LaPd₇Bi₂ (I4/mmm, tetragonal) by DFT-r2SCAN (remark: metallic, and in good metals electrons carry most of the heat) => B/G ratio 3.92, compressional wave velocity 3.70 km s⁻¹, sound velocity vT (shear mode) 1.61 km s⁻¹, average sound velocity 1.82 km s⁻¹, θD 200 K, glass limit of κ_lat 0.52 W/m-K
Ba₆Se₅S (C2/m, monoclinic) by r2SCAN+rVV10 => B/G ratio 1.73, compressional wave velocity 3.88 km s⁻¹, sound velocity vT (shear mode) 2.22 km s⁻¹, average sound velocity 2.47 km s⁻¹, θD 223 K, glass limit of κ_lat 0.43 W/m-K
Pr₃Si₆N₁₁ (P4bm, tetragonal) by DFT-r2SCAN => B/G ratio 1.51, compressional wave velocity 7.87 km s⁻¹, sound velocity vT (shear mode) 4.67 km s⁻¹, average sound velocity 5.17 km s⁻¹, θD 664 K, glass limit of κ_lat 1.8 W/m-K
Li₃GaN₂ (Ia3̄, cubic) by DFT-r2SCAN => B/G ratio 1.12, compressional wave velocity 8.12 km s⁻¹, sound velocity vT (shear mode) 5.19 km s⁻¹, average sound velocity 5.70 km s⁻¹, θD 813 K, glass limit of κ_lat 2.4 W/m-K
La3PtO7 (Cmcm) by DFT-r2SCAN => B/G ratio 2.20, compressional wave velocity 5.12 km s⁻¹, sound velocity vT (shear mode) 2.72 km s⁻¹, average sound velocity 3.04 km s⁻¹, θD 371 K, glass limit of κ_lat 0.99 W/m-K
Ge(TeO₃)₂ (P2₁/c, monoclinic) by DFT-r2SCAN => B/G ratio 1.52, compressional wave velocity 3.77 km s⁻¹, sound velocity vT (shear mode) 2.23 km s⁻¹, average sound velocity 2.47 km s⁻¹, θD 296 K, glass limit of κ_lat 0.74 W/m-K
Fr2NaTlF6 (Fm-3m) by DFT-r2SCAN => B/G ratio 1.96, compressional wave velocity 3.03 km s⁻¹, sound velocity vT (shear mode) 1.67 km s⁻¹, average sound velocity 1.86 km s⁻¹, θD 208 K, glass limit of κ_lat 0.50 W/m-K
PbTiO3 (P21/m) by DFT-r2SCAN => B/G ratio 1.55, compressional wave velocity 3.88 km s⁻¹, sound velocity vT (shear mode) 2.28 km s⁻¹, average sound velocity 2.53 km s⁻¹, θD 304 K, glass limit of κ_lat 0.76 W/m-K; vs experimental value: PbTiO3 (P4mm): Debye temperature 337 K (polycrystal, calorimetric, specific heat)
Sr₂CuAs₂ (C2/m, monoclinic) by r2SCAN+rVV10 => B/G ratio 1.53, compressional wave velocity 4.47 km s⁻¹, sound velocity vT (shear mode) 2.64 km s⁻¹, average sound velocity 2.93 km s⁻¹, θD 299 K, glass limit of κ_lat 0.64 W/m-K
CaIn4SnS8 (R3m) by r2SCAN+rVV10 (remark: metallic, and in good metals electrons carry most of the heat) => B/G ratio 6.48, compressional wave velocity 4.27 km s⁻¹, sound velocity vT (shear mode) 1.53 km s⁻¹, average sound velocity 1.73 km s⁻¹, θD 177 K, glass limit of κ_lat 0.48 W/m-K
Sr₃Bi₂Se₆ (R3̄m, rhombohedral) by r2SCAN+rVV10 => B/G ratio 1.62, compressional wave velocity 3.50 km s⁻¹, sound velocity vT (shear mode) 2.03 km s⁻¹, average sound velocity 2.26 km s⁻¹, θD 217 K, glass limit of κ_lat 0.44 W/m-K
CaCo₄Ga₈ (I4/mmm, tetragonal) by DFT-r2SCAN (remark: metallic, and in good metals electrons carry most of the heat) => B/G ratio 1.58, compressional wave velocity 5.19 km s⁻¹, sound velocity vT (shear mode) 3.04 km s⁻¹, average sound velocity 3.37 km s⁻¹, θD 413 K, glass limit of κ_lat 1.1 W/m-K
Sc₄SiTeSe₂ (P2/m, monoclinic) by DFT-r2SCAN (remark: metallic, and in good metals electrons carry most of the heat) => B/G ratio 1.57, compressional wave velocity 5.54 km s⁻¹, sound velocity vT (shear mode) 3.25 km s⁻¹, average sound velocity 3.60 km s⁻¹, θD 384 K, glass limit of κ_lat 0.86 W/m-K
ZnGaCrO4 (Imma) by r2SCAN+U => B/G ratio 2.35, compressional wave velocity 7.33 km s⁻¹, sound velocity vT (shear mode) 3.82 km s⁻¹, average sound velocity 4.27 km s⁻¹, θD 584 K, glass limit of κ_lat 1.8 W/m-K
Co₅Pd (C2/m, monoclinic) by DFT-r2SCAN (remark: metallic, and in good metals electrons carry most of the heat) => B/G ratio 2.25, compressional wave velocity 5.75 km s⁻¹, sound velocity vT (shear mode) 3.04 km s⁻¹, average sound velocity 3.40 km s⁻¹, θD 446 K, glass limit of κ_lat 1.3 W/m-K
SrCaCr₂O₈ (I4̄m2, tetragonal) by DFT-r2SCAN => B/G ratio 2.89, compressional wave velocity 5.55 km s⁻¹, sound velocity vT (shear mode) 2.70 km s⁻¹, average sound velocity 3.03 km s⁻¹, θD 370 K, glass limit of κ_lat 1.0 W/m-K
GdBi₂O₄Cl (P4/mmm, tetragonal) by DFT-r2SCAN => B/G ratio 1.98, compressional wave velocity 3.93 km s⁻¹, sound velocity vT (shear mode) 2.16 km s⁻¹, average sound velocity 2.41 km s⁻¹, θD 278 K, glass limit of κ_lat 0.69 W/m-K
Ba₂InGaN (P2₁/m, monoclinic) by r2SCAN+rVV10 (remark: metallic, and in good metals electrons carry most of the heat) => B/G ratio 2.19, compressional wave velocity 3.33 km s⁻¹, sound velocity vT (shear mode) 1.77 km s⁻¹, average sound velocity 1.98 km s⁻¹, θD 191 K, glass limit of κ_lat 0.40 W/m-K
ErPdSn (Pnma, orthorhombic) by DFT-r2SCAN (remark: metallic, and in good metals electrons carry most of the heat) => B/G ratio 2.58, compressional wave velocity 3.96 km s⁻¹, sound velocity vT (shear mode) 2.00 km s⁻¹, average sound velocity 2.24 km s⁻¹, θD 240 K, glass limit of κ_lat 0.57 W/m-K
C6H13CdNO9 (P21) by r2SCAN+rVV10 => B/G ratio 2.86, compressional wave velocity 4.30 km s⁻¹, sound velocity vT (shear mode) 2.10 km s⁻¹, average sound velocity 2.36 km s⁻¹, θD 342 K, glass limit of κ_lat 1.1 W/m-K
Ca3LaPt8 (R3m) by DFT-r2SCAN (remark: metallic, and in good metals electrons carry most of the heat) => B/G ratio 2.40, compressional wave velocity 4.18 km s⁻¹, sound velocity vT (shear mode) 2.16 km s⁻¹, average sound velocity 2.42 km s⁻¹, θD 270 K, glass limit of κ_lat 0.66 W/m-K
InNb₃S₆ (P6₃/mcm, hexagonal) by DFT-r2SCAN (remark: metallic, and in good metals electrons carry most of the heat) => B/G ratio 1.24, compressional wave velocity 4.36 km s⁻¹, sound velocity vT (shear mode) 2.72 km s⁻¹, average sound velocity 3.00 km s⁻¹, θD 329 K, glass limit of κ_lat 0.74 W/m-K
La₂MnZnAs₂O₂ (P4̄m2, tetragonal) by DFT-r2SCAN => B/G ratio 1.73, compressional wave velocity 4.60 km s⁻¹, sound velocity vT (shear mode) 2.63 km s⁻¹, average sound velocity 2.92 km s⁻¹, θD 325 K, glass limit of κ_lat 0.77 W/m-K
Ca₃ZrNb₂N₆ (C2/m, monoclinic) by DFT-r2SCAN (remark: metallic, and in good metals electrons carry most of the heat) => B/G ratio 1.36, compressional wave velocity 8.48 km s⁻¹, sound velocity vT (shear mode) 5.17 km s⁻¹, average sound velocity 5.71 km s⁻¹, θD 733 K, glass limit of κ_lat 1.9 W/m-K